According to HSE06+D3, TeSe2 (space group C2) (uniaxial [010] strain of -2%) has a longest distance from Se to its first shell of neighbours of 2.569 Å and a mean transverse strain of 0.521 %.
At the r2SCAN+SOC level, TiMo5 (space group P-1) shows a density of states within about 0.4 eV of the Fermi level of 0.562 states/eV per atom.
At the r2SCAN level, Zn3SiAl (space group P63mc) shows a density of 5.618 g/cm³, a mean distance to the nearest neighbour of 2.702 Å, a lattice constant a of 2.809 Å, a lattice constant c of 21.73 Å and a mean distance from the Si site to its 12 nearest neighbours of 2.752 Å.
According to OFR2, NbNi2Al (space group P63/mmc) has a formation energy of -0.5 eV/atom.
At the HISS level, YLuCo4Ge4 (space group Cmmm) shows a volume of 15 Å³/atom.
According to PBEsol, Ga5P2As3 (space group I-4m2) (remark: without LO-TO splitting) has a highest zone-center phonon frequency of 356 cm-1.
According to PBEsol, MnNi3Ga2 (space group P-3m1) has a transverse speed of sound in a polycrystal of 2.421 km/s and an elastic Debye temperature of 357.5 K.
According to r2SCAN+D3(BJ), ZnO (space group F-43m) (remark: without LO-TO splitting) has a highest zone-center phonon frequency of 398 cm-1. In the lab, ZnO (P63mc) shows a highest zone-centre phonon of 551.7 cm⁻¹ (single crystal, 10 K, inelastic neutron scattering).
According to r2SCAN, MgZn3Zr4Rh4 (space group I4mm) has a lattice constant a of 4.615 Å, a lattice constant c of 18.79 Å, a density of 8.273 g/cm³, a mean distance to the nearest neighbour of 2.719 Å, a shortest distance from Zr to its first shell of neighbours of 2.743 Å and a longest distance from Zr to its first shell of neighbours of 3.614 Å.
According to HSE06, Na3H2F (space group Immm) has a lowest optical phonon at the zone centre (negative if imaginary) of 146.0 cm⁻¹.
At the PBEsol level, Hg8SeTe7 (space group P-4m2) (remark: metallic, and in good metals electrons carry most of the heat; the lattice part leaves out scattering by electrons, so may be too high) shows a lowest optical phonon at the zone centre (negative if imaginary) of 16.78 cm⁻¹, a mean lattice thermal conductivity at 300 K of 1.039 W/(m K), a lattice thermal conductivity across the c axis at 300 K of 0.957 W/(m K), a lattice thermal conductivity along the c axis at 300 K of 1.203 W/(m K) and a mean lattice thermal conductivity at 300 K with a single isotope of each element of 1.041 W/(m K).
At the HSE06 level, TaRu5Si4 (space group P4/mmm) (at 2 GPa) (remark: without LO-TO splitting) shows a highest zone-center phonon frequency of 473 cm-1.
At the r2SCAN level, CuAlBr4 (space group I-4) shows a volume of 30 Å³/atom. In experiments on CuAlBr4 (P-42c), the volume is 29.04 Å³/atom (293 K, diffraction).
According to LDA, CuPt-ordered Ga2AsSb (space group R3m) has a density of states within about 0.2 eV of the Fermi level of 0.027 states/eV per atom.
According to PBEsol, Hf2ZnGa5 (space group Cmmm) has a density of states within about 0.4 eV of the Fermi level of 0.428 states/eV per atom, a shear modulus (Hill average) of 74.43 GPa, a Young's modulus (Hill average) of 183.1 GPa, a highest zone-centre vibration of the computed cell of 227.4 cm⁻¹, a Poisson's ratio (Hill average) of 0.230 and a longitudinal speed of sound in a polycrystal of 4.679 km/s.
At the PBEsol level, SrCa2TeO6 (space group R-3) shows a computed smallest direct gap of 3.728 eV.